Calculated properties

Compound & Space group & System & Theory & Remark & Result & observed \\
\hline
Ag$_{5}$As & R32, rhombohedral & - & SevenNet-l3i5 (machine-learned potential) & - & elastic constant C44 11.28 GPa & - \\
tetragonal TiSrO$_{3}$ & I4/mcm, tetragonal & - & GGA-PBE & without LO-TO splitting & highest zone-center phonon 793 cm-1 & TiSrO3 (cubic perovskite, Pm-3m): highest zone-centre phonon 546.1 cm⁻¹ (single crystal, 300 K, FTIR reflectivity) \\
WMoS2Se2 & Pm & +2% biaxial strain in the (001) plane & GFN1-xTB (tight binding) & doubtful: it relaxed to a cell whose proportions differ from the given one's by over 8% & energy relative to the unstrained cell 8.464 meV/atom; mean in-plane stress, positive in tension 3.586 GPa & - \\
AlScN$_{2}$ & P4/mmm, tetragonal & - & LDA & - & shear modulus (Hill average) 189.4 GPa; Young's modulus (Hill average) 450.7 GPa; elastic constant C11 516.8 GPa; elastic constant C12 75.87 GPa; elastic constant C13 139.3 GPa & - \\
GaAl3N4 & P-43m & at 16 GPa & GGA-PBEsol & - & lattice constant a 4.307 Å; density 4.295 g/cm³; mean distance to the nearest neighbour 1.859 Å; shortest distance from Ga to its first shell of neighbours 1.905 Å; longest distance from Ga to its first shell of neighbours 1.905 Å; change in volume -6.769 % & - \\
hexagonal BaTiS3 & P63/mmc & at 6 GPa & GGA-PBE & - & change in volume -10.30 % & - \\
Ba3GeSe4 & Pm-3m & - & MACE-MPA-0 (machine-learned potential) & - & formation energy -1.46 eV/atom & - \\
AlNb$_{3}$C$_{2}$ & P6$_{3}$/mmc, hexagonal & - & LDA & - & density of states within about 0.4 eV of the Fermi level 0.291 states/eV per atom & - \\
TiHfPb$_{2}$O$_{6}$ & I4/m, tetragonal & uniaxially strained by -3% along [100] & GGA-PBE & - & energy relative to the unstrained cell 7.874 meV/atom; uniaxial stress, positive in tension -6.196 GPa & - \\
Al$_{3}$In$_{2}$P$_{2}$As$_{3}$ & R3m, rhombohedral & at 4 GPa & PBEsol+D3 & - & volume 22.7 Å³/atom & - \\
cubic LaAlO3 & Pm-3m & - & PBE+D4+SOC & - & calculated band gap 3.52 eV & LaAlO3 (amorphous): band gap 5.6 eV \\
La2NF2Br & P-6m2 & - & LDA & - & volume 19.9 Å³/atom & - \\